DFT results

We ran GGA-PBEsol on PbTi$_2$SnO$_6$ (space group Amm2) (+2.4% (001) biaxial strain) and found that its V/N is 12.8 Å^3/atom.

We ran HSE06+D3 on Ca$_2$Al$_2$Se$_5$ (space group P$\bar{3}$m1) (+0.5% (0001) biaxial strain) and found that its V/N is 26.2 Å^3/atom.

We ran rVV10 on Si$_2$STe$_2$Se (space group Cm) and found that its V/N is 31.1 Å^3/atom.

When L21 TiRu$_2$Al is calculated with PET-OMat-S (machine-learned potential), the V/N is 14.1 Å^3/atom.

We ran LDA on MgCdGe$_2$P$_4$ (space group I$\bar{4}$) and found that its V/N is 21.4 Å^3/atom.

When AlTe (space group R$\bar{3}$m) (initial structure: R$\bar{3}$m) is calculated with rev-vdW-DF2, the V/N is 31.4 Å^3/atom.

When 6H-ZnS (space group P63mc) (at 3 GPa) is calculated with HSE, the V/N is 19.2 Å^3/atom. In the lab, ZnS (10-layer polytype, P63mc) at ambient pressure shows a volume of 19.76 Å³/atom (diffraction).

We ran PET-OMat-S (machine-learned potential) on PuCl3 (space group P63/m) (+1.5% biaxial strain in the (0001) plane) and found that its V/N is 26.1 Å^3/atom. Measurements on unstrained PuCl3 (P63/m) find a volume of 24.99 Å³/atom (diffraction).

We ran LDA on Lu$_2$NBi (space group P4/nmm) and found that its V/N is 20.6 Å^3/atom.

We ran rVV10 on Bi$_2$OS$_2$ (space group P4/nmm) (+2% (001) biaxial strain) and found that its V/N is 23.3 Å^3/atom.

We ran r²SCAN on ZnCdSe$_2$ (space group Cmmm) and found that its V/N is 27.0 Å^3/atom.

When Hg6 S1 Se1 Te4 (space group C2, #5) is calculated with optPBE-vdW, the V/N is 32.1 Å^3/atom.

We ran HISS on Y$_2$HfP$_3$ (space group I4/mmm) and found that its V/N is 20.7 Å^3/atom.

When HfTaNbIr (space group F$\bar{4}$3m) is calculated with PET-OMAD-S (machine-learned potential), the V/N is 17.0 Å^3/atom.

We ran GGA-PBEsol on SnGeSi$_2$O$_8$ (space group Immm) and found that its V/N is 9.3 Å^3/atom.

We ran PBEsol+D3(BJ) on B$_4$PAs$_2$Sb (space group Pmm2) and found that its V/N is 13.7 Å^3/atom.

When PtZnC$_4$N$_4$ (space group P4$_2$/mcm) is calculated with vdW-DF3-opt1, the V/N is 18.9 Å^3/atom.

We ran r²SCAN on Li2LaAgI6 (space group P-3m1) and found that its V/N is 53.0 Å^3/atom.

When Sr$_8$CoIrAu$_2$ (space group I4/mmm) is calculated with HSEsol (remark: doubtful), the V/N is 35.5 Å^3/atom.

When V2Nb3N5 (space group P-6m2) is calculated with r²SCAN, the V/N is 10.0 Å^3/atom.

We ran r²SCAN on Ga$_5$N$_3$Sb$_2$ (space group R3m) and found that its V/N is 17.0 Å^3/atom.

We ran vdW-DF3-opt1 on Ag$_5$In (space group P$\bar{6}$2m) and found that its V/N is 17.6 Å^3/atom.

We ran r²SCAN on In$_2$CS (space group I$\bar{4}$2d) and found that its V/N is 20.7 Å^3/atom.

When NaLiH$_4$O$_2$BrI (space group Pm) (pressurized to 4 GPa) is calculated with GGA-PBEsol, the V/N is 13.3 Å^3/atom.